{"formula": "trigonal ordered Ga0.5Al0.5Sb", "sg": "P3m1", "case": "(11-20) plane strained biaxially by -3%", "xc": "PBE", "average volume per atom [Å3/atom]": 28.9}
{"formula": "trigonal Cr2MoN4W", "sg": "P3m1", "case": "(0001) plane strained biaxially by -3.6%", "xc": "PBEsol", "remark": "doubtful", "DOS within ~0.4 eV of E_F [states/eV per atom]": 0.536, "E_strain [meV atom⁻¹]": 59.21, "⟨σ_∥⟩ (tension positive) [GPa]": -31.02}
{"formula": "tetragonal Al2Rh", "sg": "P4/mmm", "xc": "r²SCAN", "frequency of the lowest Γ-point optical mode (negative values denote imaginary frequencies) [cm⁻¹]": 181.2}
{"formula": "Cu3Bi3Sn2", "sg": "P4mm", "xc": "r²SCAN", "mass density [g/cm^3]": 9.641, "mean NN distance [Å]": 2.935, "unit cell dimension a [Å]": 3.395, "unit-cell edge length c [Å]": 15.76, "first-shell ⟨d⟩ at the Bi site [Å]": 3.348}
{"formula": "monoclinic HfNiSi4Ti2", "sg": "Pm", "case": "+1.5% biaxial strain in (100), no Poisson relaxation", "xc": "r²SCAN", "remark": "doubtful", "E_strain [meV atom⁻¹]": 5.902}
{"formula": "trigonal AlAs6GaIn4", "sg": "P3m1", "case": "+2.4% biaxial strain in (0001), no Poisson relaxation", "xc": "LDA", "mean NN distance [Å]": 2.559, "shortest center-to-vertex distance in the Al coordination polyhedron [Å]": 2.457, "maximum distance from Al to its first-shell neighbors [Å]": 2.566}
{"formula": "trigonal AlGa2N3", "sg": "P3m1", "case": "P3m1 ordering, 33% unlike pairs", "xc": "PBE", "mass density [g/cm^3]": 5.066, "mean NN distance [Å]": 1.934, "unit cell dimension a [Å]": 3.187, "unit-cell edge length c [Å]": 15.53}
{"formula": "MgZnO2", "sg": "R-3m", "case": "-2% uniaxial strain along [0001]", "xc": "r²SCAN", "frequency of the lowest Γ-point optical mode (negative values denote imaginary frequencies) [cm⁻¹]": 118.8, "orientationally averaged electronic relative permittivity ε_r,∞": 3.747, "directionally averaged long-wavelength refractive index": 1.936, "birefringence (n_e − n_o)": -0.044}
{"formula": "Ca6Au14NiGe7", "sg": "Pm", "xc": "PBE", "maximum site-projected spin moment [μB]": 0.000}
{"formula": "monoclinic ordered Ge1.5Si1.5N4", "sg": "Pm", "xc": "PBEsol", "shortest center-to-vertex distance in the N coordination polyhedron [Å]": 1.737, "maximum distance from N to its first-shell neighbors [Å]": 1.853}
{"formula": "hexagonal ordered W0.75Mo0.25Se2", "sg": "P-6m2", "case": "(0001) plane strained biaxially by +1%", "xc": "PET-OMat-S+D3(BJ) (machine-learned potential)", "average volume per atom [Å3/atom]": 20.2}
{"formula": "monoclinic NbS8Ti2V", "sg": "P2/m", "xc": "PBE", "remark": "doubtful: it includes the strain energy of another functional's geometry", "formation energy per atom [eV per atom]": -0.97}
{"formula": "trigonal Al2BIn3N6", "sg": "P31m", "case": "+0.5% [0001] uniaxial strain", "xc": "PBE", "frequency of the lowest Γ-point optical mode (negative values denote imaginary frequencies) [cm⁻¹]": 136.0}
{"formula": "orthorhombic CN6SiW8", "sg": "Fmm2", "case": "-3% [100] uniaxial strain", "xc": "PET-MAD-S 1.6 (machine-learned potential)", "E_strain [meV atom⁻¹]": 13.49, "σ (uniaxial, tension positive) [GPa]": -13.55}
{"formula": "tetragonal chromous bromide", "sg": "P42/mnm", "xc": "PBE+D3(BJ)", "maximum site-projected spin moment [μB]": 3.690}
{"formula": "tetragonal ordered Ta0.5Nb0.5Se4", "sg": "P422", "case": "(001) plane strained biaxially by -0.75%", "xc": "PBE", "DOS within ~0.2 eV of E_F [states/eV per atom]": 0.259, "E_strain [meV atom⁻¹]": 1.470, "⟨σ_∥⟩ (tension positive) [GPa]": -1.017}
{"formula": "Pd3Zn", "sg": "R-3m", "xc": "PET-OMat-S (machine-learned potential)", "formation energy per atom [eV per atom]": -0.26}
{"formula": "CsCl-type CdTm", "xc": "LDA", "mass density [g/cm^3]": 9.706, "mean NN distance [Å]": 3.150, "unit cell dimension a [Å]": 3.638, "mean Cd-site bond distance (CN = 8) [Å]": 3.150, "measured": "a = 3.645 Å (diffraction)"}
{"formula": "trigonal AlGa2NP2", "sg": "P3m1", "xc": "PBE+D3(BJ)", "theoretical bandgap energy [eV]": 0.00}
{"formula": "Li2AgTl", "sg": "Fm-3m", "case": "on the lattice of Li2AgSn", "xc": "PBEsol", "DOS within ~0.2 eV of E_F [states/eV per atom]": 0.296, "⟨v_F⟩ [10⁵ m/s]": 11.09}
{"formula": "half-Heusler PdSbSc", "sg": "F-43m", "xc": "PET-OMat-S (machine-learned potential)", "longitudinal wave speed c_L in a polycrystal [km/s]": 4.898, "transverse acoustic velocity v_T in polycrystalline form [km/s]": 2.657, "elastic-constant Debye temperature T_D [K]": 316.8}
{"formula": "orthorhombic ordered Ge0.5Si0.5O2", "sg": "Cmmm", "case": "+3% [010] uniaxial strain", "xc": "PET-OMat-S (machine-learned potential)", "average volume per atom [Å3/atom]": 9.1}
{"formula": "tetragonal Al2AsGa2Sb3", "sg": "P-4m2", "xc": "HSE06", "theoretical bandgap energy [eV]": 1.15}
{"formula": "rhombohedral CNbSiV", "sg": "R3m", "xc": "LDA", "remark": "doubtful: it includes the strain energy of another functional's geometry", "formation energy per atom [eV per atom]": -0.45}
{"formula": "Cs2Cd2Cl3Br3", "sg": "P-6m2", "xc": "PBE", "formation energy per atom [eV per atom]": -1.46}
{"formula": "rhombohedral PbSb2Si", "sg": "R3m", "xc": "PBE+D3(BJ)", "frequency of the lowest Γ-point optical mode (negative values denote imaginary frequencies) [cm⁻¹]": 22.92}
{"formula": "tetragonal ordered Ga0.4Al0.6As", "sg": "I-4m2", "xc": "r²SCAN", "average volume per atom [Å3/atom]": 22.8}
{"formula": "monoclinic ordered Ge0.75Si0.25", "sg": "Cm", "case": "+3% biaxial strain in (001), no Poisson relaxation", "xc": "GFN1-xTB (tight binding)", "E_strain [meV atom⁻¹]": 20.31, "⟨σ_∥⟩ (tension positive) [GPa]": 4.155}
{"formula": "TaNO", "sg": "C2/m", "xc": "PBEsol", "unit cell dimension a [Å]": 13.05, "b-axis length [Å]": 3.866, "unit-cell edge length c [Å]": 6.698, "mass density [g/cm^3]": 8.697, "mean NN distance [Å]": 1.947, "angle β between the conventional lattice vectors a and c [deg]": 107.6, "measured": "a = 12.931, b = 3.874, c = 6.698 Å (powder X-ray diffraction, on the paper's own axes)"}
{"formula": "monoclinic As2In4PSb", "sg": "Cm", "case": "(001) plane strained biaxially by -0.75%", "xc": "revPBE+D3(BJ)", "average volume per atom [Å3/atom]": 28.7}
{"formula": "cubic perovskite potassium cadmium trifluoride", "case": "at 3 gigapascals", "xc": "PBE0@PBE", "theoretical bandgap energy [eV]": 5.86}
{"formula": "tetragonal HfO6Pb2Ru", "sg": "I4/m", "xc": "PBEsol", "net magnetization [μB/atom]": 0.20}